{"compound": "TiZn2Ga", "space_group": "P4/mmm, tetragonal", "system": "lattice fixed to that of VZn2Ga", "method": "GGA-PBEsol", "density of states within about 0.2 eV of the Fermi level [states/eV per atom]": 0.342, "mean Fermi velocity [10⁵ m/s]": 5.486, "Drude plasma energy (mean over directions) [eV]": 4.815, "Drude plasma energy (in the basal plane) [eV]": 5.020, "Drude plasma energy (along c) [eV]": 4.376, "resistivity times mean free path, ρλ (mean over directions) [10⁻¹⁶ Ω m²]": 13.82}
{"compound": "NbSiBi", "space_group": "P4/nmm", "method": "optB88-vdW", "density of states within about 0.2 eV of the Fermi level [states/eV per atom]": 0.355}
{"compound": "TiCuB", "space_group": "Cmcm", "system": "-1.5% biaxial strain in the (001) plane", "method": "N12", "density of states within about 0.2 eV of the Fermi level [states/eV per atom]": 0.361, "energy relative to the unstrained cell [meV/atom]": 6.211, "mean in-plane stress, positive in tension [GPa]": -6.038}
{"compound": "BaCaZn", "space_group": "P4/mmm, tetragonal", "method": "GGA-PBEsol", "density of states within about 0.2 eV of the Fermi level [states/eV per atom]": 0.869, "shear modulus (Hill average) [GPa]": 13.59, "Young's modulus (Hill average) [GPa]": 33.37, "elastic constant C11 [GPa]": 43.07, "elastic constant C12 [GPa]": 9.12, "elastic constant C13 [GPa]": 12.93}
{"compound": "Ti3W", "space_group": "Immm, orthorhombic", "method": "r2SCAN+D3(BJ)-ATM", "density of states within about 0.2 eV of the Fermi level [states/eV per atom]": 1.258, "mean Fermi velocity [10⁵ m/s]": 2.775}
{"compound": "MgScCu4", "space_group": "F-43m, cubic", "method": "HISS", "density of states within about 0.2 eV of the Fermi level [states/eV per atom]": 0.403, "shear modulus (Hill average) [GPa]": 54.62, "Young's modulus (Hill average) [GPa]": 137.9, "elastic constant C11 [GPa]": 156.7, "elastic constant C12 [GPa]": 66.63, "elastic constant C44 [GPa]": 62.13}
{"compound": "hexagonal Fe3Sn", "method": "WC", "density of states within about 0.2 eV of the Fermi level [states/eV per atom]": 0.658, "spin polarisation near the Fermi level [%]": -2.85, "largest spin moment on one atom [μB]": 2.361, "experiment": "ordered moment 2.2 μB (for Fe, saturation magnetisation)"}
{"compound": "AgCu2Al", "space_group": "I-4m2", "method": "r²SCAN", "density of states within about 0.2 eV of the Fermi level [states/eV per atom]": 0.298, "mean Fermi velocity [10⁵ m/s]": 10.39, "Drude plasma energy (mean over directions) [eV]": 8.419, "Drude plasma energy (in the basal plane) [eV]": 8.656, "Drude plasma energy (along c) [eV]": 7.923, "resistivity times mean free path, ρλ (mean over directions) [10⁻¹⁶ Ω m²]": 8.090}
{"compound": "KMnF2Cl2", "space_group": "P4/mmm, tetragonal", "method": "r2SCAN-L", "density of states within about 0.2 eV of the Fermi level [states/eV per atom]": 0.143, "spin polarisation near the Fermi level [%]": 100, "largest spin moment on one atom [μB]": 3.770}
{"compound": "MgLaGe2", "space_group": "P4/mmm", "method": "optB88-vdW", "density of states within about 0.2 eV of the Fermi level [states/eV per atom]": 0.491, "mean Fermi velocity [10⁵ m/s]": 7.053}
{"compound": "Mg3ZnN", "space_group": "Pm-3m", "method": "GGA-PBEsol", "density of states within about 0.2 eV of the Fermi level [states/eV per atom]": 0.328, "shear modulus (Hill average) [GPa]": 52.11, "Young's modulus (Hill average) [GPa]": 126.8, "elastic constant C11 [GPa]": 132.8, "elastic constant C12 [GPa]": 45.73, "elastic constant C44 [GPa]": 58.75}
{"compound": "Y2CuZnP2O2", "space_group": "P-4m2, tetragonal", "method": "r²SCAN", "density of states within about 0.2 eV of the Fermi level [states/eV per atom]": 0.214}
{"compound": "WRuCoNi", "space_group": "Pmmm, orthorhombic", "system": "(001)-plane biaxial strain: +1%", "method": "r²SCAN", "density of states within about 0.2 eV of the Fermi level [states/eV per atom]": 0.634, "mean Fermi velocity [10⁵ m/s]": 3.579, "spin polarisation near the Fermi level [%]": 23.28, "largest spin moment on one atom [μB]": 1.266, "energy relative to the unstrained cell [meV/atom]": 3.396, "mean in-plane stress, positive in tension [GPa]": 4.066}
{"compound": "Ag4CaP2", "space_group": "R-3m, rhombohedral", "method": "GGA-PBEsol", "density of states within about 0.2 eV of the Fermi level [states/eV per atom]": 0.111, "shear modulus (Hill average) [GPa]": 24.94, "Young's modulus (Hill average) [GPa]": 67.93, "elastic constant C11 [GPa]": 147.3, "elastic constant C12 [GPa]": 88.06, "elastic constant C13 [GPa]": 49.13}
{"compound": "TiHf2V", "space_group": "F-43m, cubic", "method": "LDA", "density of states within about 0.2 eV of the Fermi level [states/eV per atom]": 2.043, "mean Fermi velocity [10⁵ m/s]": 2.686, "spin polarisation near the Fermi level [%]": -9.79, "largest spin moment on one atom [μB]": 0.938}
{"compound": "SbRh3", "space_group": "Pm-3m, cubic", "system": "lattice fixed to that of VRh3", "method": "vdW-DF3-opt2", "density of states within about 0.2 eV of the Fermi level [states/eV per atom]": 0.513, "mean Fermi velocity [10⁵ m/s]": 3.688}
{"compound": "Zr2CS MAX phase", "space_group": "P6_3/mmc, hexagonal", "system": "(10-10)-plane biaxial strain: -1.5%", "method": "r²SCAN", "density of states within about 0.2 eV of the Fermi level [states/eV per atom]": 0.202, "energy relative to the unstrained cell [meV/atom]": 8.066, "mean in-plane stress, positive in tension [GPa]": -5.631}
{"compound": "anti-CdI2-type Ti2O", "space_group": "P-3m1", "system": "+2% uniaxial strain along [1-100]", "method": "OFR2", "density of states within about 0.2 eV of the Fermi level [states/eV per atom]": 0.341, "mean Fermi velocity [10⁵ m/s]": 3.970, "energy relative to the unstrained cell [meV/atom]": 4.466, "uniaxial stress, positive in tension [GPa]": 5.594}
{"compound": "Sc2ZnAl", "space_group": "P4/mmm", "system": "+3% biaxial strain in the (110) plane, other dimensions held", "method": "r2SCAN+D3(BJ)", "density of states within about 0.2 eV of the Fermi level [states/eV per atom]": 0.596, "mean Fermi velocity [10⁵ m/s]": 3.833, "energy relative to the unstrained cell [meV/atom]": 21.32, "mean in-plane stress, positive in tension [GPa]": 5.670}
{"compound": "MgPtPdAu", "space_group": "Pmmm", "method": "r2SCAN+D3(BJ)-ATM", "density of states within about 0.2 eV of the Fermi level [states/eV per atom]": 0.526, "mean Fermi velocity [10⁵ m/s]": 5.399, "Drude plasma energy (mean over directions) [eV]": 6.136, "resistivity times mean free path, ρλ (mean over directions) [10⁻¹⁶ Ω m²]": 9.991}
{"compound": "LaC", "space_group": "I-43m", "method": "SOGGA", "density of states within about 0.2 eV of the Fermi level [states/eV per atom]": 1.033}
{"compound": "Sc2HfCdC", "space_group": "P4/mmm", "system": "on the lattice of Sc2HfInC", "method": "GGA-PBEsol", "density of states within about 0.2 eV of the Fermi level [states/eV per atom]": 0.718, "Drude plasma energy (mean over directions) [eV]": 1.778, "Drude plasma energy (in the basal plane) [eV]": 1.653, "Drude plasma energy (along c) [eV]": 2.004, "resistivity times mean free path, ρλ (mean over directions) [10⁻¹⁶ Ω m²]": 33.03, "resistivity times mean free path, ρλ (in the basal plane) [10⁻¹⁶ Ω m²]": 33.08}
{"compound": "C40 TiSi2", "space_group": "P6_222, hexagonal", "method": "HISS", "density of states within about 0.2 eV of the Fermi level [states/eV per atom]": 0.293}
{"compound": "body-centered cubic Mo", "system": "ε_[001] = +3%, uniaxial", "method": "r²SCAN", "density of states within about 0.2 eV of the Fermi level [states/eV per atom]": 0.586, "mean Fermi velocity [10⁵ m/s]": 8.093, "Drude plasma energy (mean over directions) [eV]": 8.517, "Drude plasma energy (in the basal plane) [eV]": 8.541, "Drude plasma energy (along c) [eV]": 8.466, "resistivity times mean free path, ρλ (mean over directions) [10⁻¹⁶ Ω m²]": 6.312, "experiment": "Mo (Im-3m): product of resistivity and mean free path 7.7 10⁻¹⁶ Ω m² (film, 295 K, by Fuchs' model, Fuchs-Sondheimer fit of resistivity against thickness); unstrained Mo (Im-3m): plasma energy 7.46 eV (Drude fit by eye to infrared optical constants), plasma energy 7.2 eV (295 K, Drude fit), plasma energy 7.5 eV"}